Calculated properties

Si with 5% Ge, doped with 10^18.5 cm⁻³ Ga, grown at 700 °C was studied in VASP (PBEsol with hybrid band edges), where its log10 of the holes per cm³ equals 18.35, its log10 of the solubility per cm³ equals 19.01 and its supersaturation equals -0.195 eV.

AlPO4 with ATO topology at 345 K and 1 bar was studied in PBE-D3(BJ), where its energy above the quartz form equals 8.06 kJ/mol per T.

CaI2 [P-3m1, trigonal] was studied in rev-vdW-DF2, where its magnetic moment equals 0.00 μB per atom.

Sb in a dilute Ag–Sb alloy at 410 °C and −1.5 GPa was studied in our DFT code (LDA) (remark: positive pressure is hydrostatic tension), where its exchange barrier equals 0.557 eV, its solute's relaxation volume equals 7.70 Å³, its activation energy of the solute's diffusion equals 1.71 eV and its log10 of the solute's D in cm²/s equals -14.59.

Within Quantum ESPRESSO (PBE, charged gate), Br|Ge4|CN at −1.5% strain with 19×10¹² electrons per cm² is found to have a Stark shift of the gap of 7 meV and a capacitance-equivalent thickness of 1.38 nm.

Within GW (G₀W₀@r²SCAN), Sr3BN3 [P4/mmm, tetragonal] (start: r²SCAN) is found to have a theoretical band gap of 1.59 eV.

Within DFT-PBE, a hcp Rh(10-12) slab is found to have a surface energy of 2.31 J/m².

Within VASP (PBEsol with hybrid band edges), gallium-doped silicon grown at 950 °C with a dopant concentration of 10^19.3 cm⁻³ is found to have a log10 of the holes per cm³ of 19.30, a log10 of the solubility per cm³ of 19.59 and a supersaturation of -0.134 eV.

Within DFT (r2SCAN), omega-Hf is found to have a density of 13.44 g/cm³, an energy above competing phases of 34 meV/atom, a cohesive energy of 6.33 eV/atom and a states at Fermi level of 0.67 per eV per atom. Experimentally, Hf (P63/mmc) has a cohesive energy of 619.4 kJ/mol. Experimentally, Hf (hcp, P63/mmc) has a density of 13.29 g/cm³ (293 K).

TiZn [P4/mmm, tetragonal] was studied in DFT (r2SCAN), where its largest atomic moment equals 0.76 μB, its magnetisation equals 0.00 T, its size of the spin polarisation at Fermi level equals 0.0 % and its lead of parallel spins over the best other order equals -6 meV per magnetic atom.

Within DFT-PBEsol, MgV2Rh2 [I4/mmm] is found to have a formation energy of -0.43 eV per atom.

ZnTe, doped with 10^19.87 cm⁻³ As and 10^18.7 cm⁻³ In, grown at 1000 °C with anion share 0.34 was studied in our DFT code (r²SCAN), where its log10 of the holes per cm³ equals 19.84, its log10 of the compensating charge per cm³ equals 17.88, its log10 of the solubility per cm³ equals 20.39 and its supersaturation equals -0.311 eV.

Within the free ion's multiplets, PuNiSi3 [I4mm] is found to have a free f ion's effective moment at 300 K of 1.4 μB.

Within our DFT code (LDA, charged gate), H|Si2|Cl at +1% strain with 16.5×10¹² holes per cm² is found to have a Stark shift of the gap of -29 meV, a gate voltage of -1.67 V and a capacitance-equivalent thickness of 1.70 nm.

GaInPSb grown cation-first on InAs that is strained by −0.65% was studied in DFT-PBEsol, where its size of the barrier's strain equals 1.01 %.

Within DFT (r2SCAN), TiNi2P2 [P-3m1, trigonal] is found to have a theoretical band gap of 0.00 eV.

Within DFT (r2SCAN), a rock-salt SrO(100) slab [Fm-3m, cubic] is found to have a surface energy of 0.62 J/m².

ullmannite-type PdSbSe was studied in r²SCAN+rVV10, where its volume equals 21.4 Å³ per atom. Experiment gives it a volume of 21.08 Å³/atom (diffraction).

SnS containing 10^19.6 Na atoms/cm³, grown at 500 °C and anion richness 0 (0 = anion-poor, 1 = anion-rich) was studied in VASP (PBEsol), where its log10 of the holes per cm³ equals 19.60, its log10 of the solubility per cm³ equals 20.13 and its supersaturation equals -0.172 eV.

gallium-doped germanium grown at 800 °C with a dopant concentration of 10^20.12 cm⁻³ was studied in VASP (PBEsol with hybrid band edges), where its log10 of the holes per cm³ equals 20.12, its log10 of the solubility per cm³ equals 20.58 and its supersaturation equals -0.314 eV.

CaSeO4 [I41/a] was studied in DFT (r2SCAN), where its density equals 4.09 g/cm³, its energy above competing phases equals -111 meV/atom and its cohesive energy equals 4.48 eV/atom. In experiments on CaSeO4 (I41/a), the density is 3.93 g/cm³ (tetragonal).

BaZnSbF [P4/nmm, tetragonal] was studied in r²SCAN+rVV10, where its formation energy equals -2.03 eV per atom.

Within r²SCAN+rVV10, Ba2ThN2 [P-3m1, trigonal] is found to have a volume of 26.0 Å³ per atom.

RbNi2P2 [I4/mmm, tetragonal] was studied in DFT-PBE, where its density equals 4.36 g/cm³, its energy above competing phases equals -31 meV/atom, its cohesive energy equals 3.95 eV/atom and its states at Fermi level equals 0.49 per eV per atom.